selenium (P3121), -0.8% biaxial strain parallel to (0001) / r2SCAN+D3(BJ) (remark: doubtful: it relaxed to a cell whose proportions differ from the given one's by over 8%) / atomic volume: 26.6 A^3/atom [measured: unstrained Se (P3121): volume = 26.10 Å³/atom (diffraction)]
pyrochlore lead pyrotantalate (Fd-3m), P = 3 GPa / DFT-r2SCAN / electron effective mass m*: 0.97 mₑ
ordered Ge0.5Si0.5O2 (C2) / SevenNet-l3i5 (machine-learned potential) / lowest optical phonon frequency at Γ (imaginary shown as negative): 35.30 cm⁻¹
Ti3Ge (Pm-3n) / PET-OMat-S (machine-learned potential) / formation energy: -0.41 eV atom⁻¹
Cd2SeTe (R3m), +3% biaxial strain in the (0001) plane, other dimensions held / PET-OMat-S+D3(BJ) (machine-learned potential) / strain-induced change in total energy: 16.54 meV atom⁻¹ / average in-plane stress (tensile positive): 2.609 GPa
HfSeTe, ultrathin sheet, in-plane strain: +2.4%, biaxial / PET-OMat-S (machine-learned potential) / lowest optical phonon frequency at Γ (imaginary shown as negative): 38.16 cm⁻¹
1T-TiTe2 (P-3m1), -1.2% uniaxial strain along [1-100] / PBE+D3(BJ) / atomic volume: 25.0 A^3/atom [measured: unstrained TiTe2 (P-3m1): volume = 26.76 Å³/atom (diffraction)]
Be2BiCl (P3m1) / RPBE+D3 (remark: doubtful) / mean Fermi velocity ⟨v_F⟩: 3.741 10⁵ m/s
W4C3Si5 (Cm) / PET-MAD-S 1.6 (machine-learned potential) / atomic volume: 12.0 A^3/atom
Sn3S4Se2, ultrathin sheet, in the Mo3S4Se2 lattice / DFT-PBEsol (remark: doubtful) / N(E) within ~0.2 eV of E_F: 0.385 states/eV per atom
cubic perovskite KTO, ε_[111] = -1.5%, uniaxial / DFT-PBE / average ε_∞: 5.489 / isotropically averaged refractive index n(λ → ∞): 2.343 / double refraction (n_e − n_o): -0.015 [measured: unstrained KTaO3 (Pm-3m): electronic permittivity = 4.592, refractive index = 2.2256 (single crystal, at 633 nm, refractive index at 1539 nm)]
VMoN2 (R-3m), in the ZrMoN2 lattice / DFT-r2SCAN (remark: doubtful) / N(E) within ~0.2 eV of E_F: 0.875 states/eV per atom / mean Fermi velocity ⟨v_F⟩: 2.212 10⁵ m/s / spin polarization P close to the Fermi level: 29.23 % / largest single-site spin moment (m_max): 1.939 μ_B
Ba2ZrSnO6 (Fm-3m), P = 6 GPa / DFT-HSE06 / calculated band gap: 6.27 eV [measured: BaZr0.5Sn0.5O3 (alloy, Pm-3m) at ambient pressure: band gap = 4.2 eV (UV-vis diffuse reflectance at room temperature)]
sodium chromite (C2/m), ε_[001] = +3%, uniaxial / PBEsol+U / largest single-site spin moment (m_max): 2.662 μ_B
wurtzite HgSe (P63mc) / Stillinger-Weber (force field) / bulk modulus K: 52 GPa [measured: HgSe (zincblende, F-43m): bulk modulus = 50 GPa]
Sr2InTaO6 (P4/mmm) / DFT-PBEsol (remark: doubtful) / electron effective mass m*: 0.44 mₑ
ordered SnS0.5Se0.25Te0.25 (C2/m) / PET-OMat-S (machine-learned potential) / formation energy: -0.38 eV atom⁻¹
L12 TiZn3 (Pm-3m) / SevenNet-l3i5 (machine-learned potential) / v_L (polycrystal): 4.720 km/s / transverse wave speed c_T in a polycrystalline solid: 2.330 km/s / Θ_D (elastic): 314.9 K
TlGaSeTe (R3m) / PET-OMat-S (machine-learned potential) (remark: doubtful: it includes the strain energy of another functional's geometry) / formation energy: -0.22 eV atom⁻¹
ordered Cd0.4Zn0.6S0.8Se0.2 (R3m) / DFT-r2SCAN (remark: without LO-TO splitting) / highest Γ-point phonon frequency: 338 cm⁻¹
ordered Al0.75Ga0.25As (P-43m) / DFT-PBEsol / atomic volume: 22.9 A^3/atom
rhenium ditelluride (P-3m1) / rev-vdW-DF2 / D_calc: 9.654 g/cm^3 / mean nearest-neighbor separation: 2.712 Å / unit-cell parameter a: 3.770 Å / c: 6.168 Å / minimum distance from Re to any other atom: 2.712 Å [measured: ReTe2 (orthorhombic, Pbca): density = 9.712 g/cm³ (X-ray density)]
MnPdTe2 (P-3m1), ε_[0001] = -1%, uniaxial / DFT-PBEsol / N(E) within ~0.2 eV of E_F: 0.538 states/eV per atom / spin polarization P close to the Fermi level: 10.38 % / largest single-site spin moment (m_max): 3.497 μ_B / strain-induced change in total energy: 0.419 meV atom⁻¹ / uniaxial stress (tension positive): -0.647 GPa
ordered Cd0.25Zn0.75S0.5Se0.5 (Cmm2) / DFT-PBEsol / atomic volume: 22.1 A^3/atom
scandium oxysulfide (I4/mmm) / rSCAN / hole effective mass (harmonic mean over directions): 0.638 mₑ
NbPtS4 (C2/m) / PBE+D3(BJ) / shortest Nb–X distance (X in the first shell): 2.452 Å / d_max from Nb to its first coordination shell: 2.475 Å
TiZr5N6 (P-6m2) / DFT-PBEsol / atomic volume: 11.4 A^3/atom
Y3Pd4 (R-3) / DFT-r2SCAN / unit-cell parameter a: 13.21 Å / c: 5.734 Å / D_calc: 7.963 g/cm^3 / mean nearest-neighbor separation: 2.852 Å / shortest Y–X distance (X in the first shell): 2.849 Å / d_max from Y to its first coordination shell: 3.477 Å
Ga2Si2O7 (C2/c), in the Al2Si2O7 lattice / DFT-PBEsol / mean nearest-neighbor separation: 1.654 Å / average distance from the Ga site to its 5 nearest neighbors: 1.896 Å
tungsten / GFN1-xTB (tight binding) / bulk modulus K: 284 GPa [measured: bulk modulus = 311.5 GPa (273 K, adiabatic, from single-crystal elastic constants)]
LuFe6Ge3Si3 (P-6m2), +0.8% uniaxial strain along [0001] / MS2 / magnetic moment per atom: 0.63 μB per atom
CdHfAs2O8 (I-4m2) / mBJ / calculated direct band gap: 5.197 eV